Computed values

[rev-vdW-DF2] AlPdZrMg [F-43m, cubic], on the lattice of MgZrPdZn: electronic density of states near the Fermi level (within about 0.2 eV) = 0.443 states/eV per atom, average Fermi velocity = 4.988 10⁵ m/s
[r²SCAN] AlNiY [P-62m, hexagonal]: room-temperature resistivity = 41.1 μΩ·cm
[BEEF-vdW] HgMgGe2As4 [I-4, tetragonal], +2.4% uniaxial strain along [001]: softest optical mode frequency at q = 0 (negative if unstable) = 36.66 cm^-1
[r²SCAN] CaSrO2 [I41/amd, tetragonal]: calculated E_gap = 3.96 eV
[v2-sregTM] AlIr2TaSr [I-4m2, tetragonal], on the lattice of SrHfIr2Al: calculated E_gap = 0.00 eV
[r²SCAN] AlN [Fm-3m, cubic]: atomic volume = 8.2 Å³ per atom [experiment: AlN (P63mc): volume 10.43 Å³/atom (diffraction)]
[MACE-MPA-0 (machine-learned potential)] HfCa2Ba4O8 [I4/mmm, tetragonal]: E_f = -2.88 eV atom⁻¹
[HSE06+D3(BJ)] C2Cl4S2 [P21/c] (remark: without LO-TO splitting): maximum zone-center phonon frequency (no LO-TO splitting) = 886 cm^-1
[PBEsol+DMFT] MoSiC2 [P63mc, hexagonal]: largest screened d-shell local moment in the paramagnetic phase = 0.131 Bohr magnetons, largest instantaneous d-shell magnetic moment = 1.744 Bohr magnetons, quasi-particle mass in units of the bare band mass = 1.117
[PBEsol] Sn2CGe [P63mc, hexagonal], -2.4% biaxial strain in the (10-10) plane: atomic volume = 21.1 Å³ per atom
[PBEsol] Zn4ScSr [Pmmm, orthorhombic], on the lattice of CaScZn4: electronic density of states near the Fermi level (within about 0.2 eV) = 0.565 states/eV per atom
[HSE06] RuNbSi [P-6m2, hexagonal], +2% biaxial strain in the (10-10) plane: atomic volume = 14.9 Å³ per atom
[PET-MAD-S 1.6 (machine-learned potential)] ZrHfCa2P4 [P2/m, monoclinic]: E_f = -1.47 eV atom⁻¹
[AM05] MgRuRhSi [F-43m]: E_f = -0.61 eV atom⁻¹
[HSE06] Ni4PdPt [F-43m, cubic] (remark: doubtful: the run may have ended in a false, metastable or unconverged electronic or spin state; without LO-TO splitting): maximum zone-center phonon frequency (no LO-TO splitting) = 414 cm^-1
[r²SCAN] Ga6InSb7 [I-4m2, tetragonal] (remark: doubtful: the gap is so narrow that the bands may be inverted): electron effective mass = 0.02 m_0